Calculated properties

TlAgF4 (R-3m, No. 166) was studied in HSEsol, where its calculated least direct gap equals 1.66 eV, its calculated band gap with spin-orbit coupling equals 1.53 eV, its density equals 7.63 g/cm³ and its energy above competing phases equals -2 meV/atom.
AgCoF5 (C2/c, No. 15) was studied in r²SCAN+U, where its calculated least direct gap equals 1.12 eV.
Within HSE06, aluminum azide (R-3, No. 148) is found to have a calculated least direct gap of 5.08 eV.
ordered Zr0.5Ti0.5O2 (Cmcm, No. 63) was studied in HSE06, where its calculated least direct gap equals 5.04 eV. In experiments on Zr0.5Ti0.5O2 (alloy, Pbcn), the band gap is 3.65 eV (diffuse reflectance at room temperature).
Within HSE06, Cs3Fe2GaO6 (P2_1, No. 4) is found to have a calculated least direct gap of 4.69 eV.
Within r²SCAN+rVV10, Zn3O2(CO3) (P1, No. 1) is found to have a calculated least direct gap of 1.36 eV.
Within HSE06, LiCaCuS2 (P3m1, No. 156) is found to have a calculated least direct gap of 3.05 eV.
Within r²SCAN+rVV10, AgCu2PO4 (Cmcm) is found to have a calculated least direct gap of 0.88 eV.
Within PBE0, TlMg2OsO6 (C2, No. 5) is found to have a calculated least direct gap of 3.02 eV and a density of 7.54 g/cm³.
magnesium metasilicate (Pnma, No. 62) was studied in HSE06, where its calculated least direct gap equals 6.57 eV. Experiment gives MgSiO3 (enstatite, Pbca) a band gap of 8.8 eV (300 K, normal-incidence specular reflectance).
Mn5P2Te2 (P-3m1, No. 164) was studied in HSE06, where its calculated least direct gap equals 1.57 eV.
K3(TeO3)I (P3, No. 143) was studied in HSE06, where its calculated least direct gap equals 5.19 eV and its calculated band gap with spin-orbit coupling equals 4.88 eV.
CoO(OH) (Pmn21) was studied in HSE06, where its calculated least direct gap equals 3.84 eV.
AgBi2GaO5 (P2_1, No. 4) was studied in r²SCAN+rVV10, where its calculated least direct gap equals 2.17 eV.
SnVO3F (Pmn2_1, No. 31) was studied in r²SCAN+rVV10, where its calculated least direct gap equals 0.81 eV.
Pt2TeO6 (P31m, No. 157) was studied in r²SCAN, where its calculated least direct gap equals 1.43 eV.